monoclinic NiPtIr2Fe4 [C2/m, monoclinic]
functional: MACE-MPA-0 (machine-learned potential)
remark: without LO-TO splitting
highest Γ-point phonon frequency: 233 1/cm

tetragonal RuNb [P4/mmm, tetragonal], at 6 GPa
functional: PET-OMat-S (machine-learned potential)
remark: without LO-TO splitting
highest Γ-point phonon frequency: 165 1/cm

orthorhombic LaSO [Cmce, orthorhombic], uniaxial strain ε = -0.75% along [100]
functional: r²SCAN
remark: without LO-TO splitting
highest Γ-point phonon frequency: 503 1/cm
lab value: unstrained LaSO (Cmce): highest zone-centre phonon = 498 cm⁻¹ (powder, Raman)

tetragonal ordered PbHf0.5Zr0.5O3 [P4/mmm, tetragonal]
functional: SevenNet-l3i5 (machine-learned potential)
remark: without LO-TO splitting
highest Γ-point phonon frequency: 721 1/cm